formula	symmetry	case	method	remark	computed band gap [eV]	experiment
NaNbS3	R-3	-	HSE06	-	2.11	-
monoclinic Ba₄Zn₂Sb₃P	Cm, no. 8	-	HSE06	-	0.95	-
cubic BaSrNb₂O₆	Fm3̄m, no. 225	at 5 GPa	HSE06	-	0.00	-
TiAuGa	F-43m	-	PBEsol	-	0.65	-
tetragonal Ta₃W₂Mo	P4/mmm, no. 123	-	HSE03	-	0.00	-
SrZnP	C2/m	-	r2SCAN	-	0.79	-
RbCsY2Se4	P-6m2	-	DD-PBE0	-	3.17	-
rhombohedral Ir₄Ni	R3̄m, no. 166	-3% biaxial strain in the (0001) plane, other dimensions held	PBEsol	-	0.00	-
WB2	Pmmn	-	LDA	-	0.00	WB2 (P63/mmc): band gap 0 eV (metallic, no gap)
tetragonal V₃B₂	P4/mbm, no. 127	-	HSE06	-	0.00	band gap 0 eV (metallic, no gap)
cubic Sc₃FeO	Pm3̄m, no. 221	-	HSE06	-	0.00	-
monoclinic SrWO₄ (strontium tungstate)	P2/c, no. 13	-	r2SCANh	-	4.55	-
tetragonal Cu₂GaBS₄	I4̄, no. 82	-	evGW@r2SCAN	-	2.87	-
monoclinic AgHBrI	Pm, no. 6	-	DD-RSH-CAM	-	2.86	-
orthorhombic Sn₂Ge₄SiC	Fmm2, no. 42	+2.4% uniaxial strain along [001], other dimensions held	PBEsol	-	0.00	-
solid hydrogen peroxide (HO)	P4₁2₁2, no. 92	+0.8% biaxial strain in the (110) plane	LDA	-	4.73	-
trigonal Cd₂Mg₂SeTe₃	P3m1, no. 156	+4.5% shear strain between [1-100] and [11-20]	TASK	-	2.60	-
monoclinic Ag₄AuSn	C2, no. 5	-	HSE06	-	0.00	-
tetragonal BaIn₂Se₄	I422, no. 97	-	r2SCAN	-	2.42	BaIn2Se4 (Fddd): band gap 2.62 eV (single crystal, 11 K, optical energy gap)
Sc3GeSe2	Immm	+1.5% uniaxial strain along [100]	HSE06	-	0.00	-
orthorhombic TaW₃Mo₄	Pmm2, no. 25	-	LDA	-	0.00	-
trigonal GaAlBP₃	P3m1, no. 156	-	GW (G₀W₀@HSE06)	-	1.95	-
cubic SrPb₃S₄	Pm3̄m, no. 221	-	MVS	-	0.49	-
rhombohedral SrIn₂P₂	R3̄m, no. 166	-	r2SCANh	-	1.02	-
CaAuF5	P-1	+1% biaxial strain in the (001) plane	r2SCAN	-	2.94	-
Zr2PbGeS6Se2	Cm	-	HISS	-	1.33	-
cubic Nb₃WO₈	Pm3̄m, no. 221	+0.8% uniaxial strain along [111]	PBEsol	-	0.00	-
tetragonal HfTiO₄ (hafnium titanate)	I4₁/amd, no. 141	-	HSE06	-	5.24	HfTiO4 (orthorhombic, Pbcn): optical gap 3.42 eV (film, annealed, indirect allowed transition, XPS Hf:Ti 0.38:0.62, optical absorption)
4H-tin(IV) sulfide	P6₃mc, no. 186	at 1.5 GPa	HSE06+D3(BJ)	-	1.98	SnS2 (4-layer polytype, P63mc) at ambient pressure: band gap 2.22 eV (optical absorption)
tetragonal TiSiSb	P4/nmm, no. 129	-	HSE06	-	0.00	-
SrAg2GaSn	C2	-	r2SCAN+D3(BJ)-ATM	-	0.00	-
orthorhombic TiNiGe	Pnma, no. 62	+1% uniaxial strain along [010]	HSE12s	doubtful: the gap is so narrow that the bands may be crossed or inverted	0.11	-